Compound	Space group	experiment	Theory	V/N [A^3/atom]
NiB	C2/m	NiB (Cmcm): volume 8.02 Å³/atom (diffraction)	HSE	8.6
BaHfAs$_{2}$O$_{8}$	C2/m	-	r²SCAN+D3(BJ)-ATM	15.7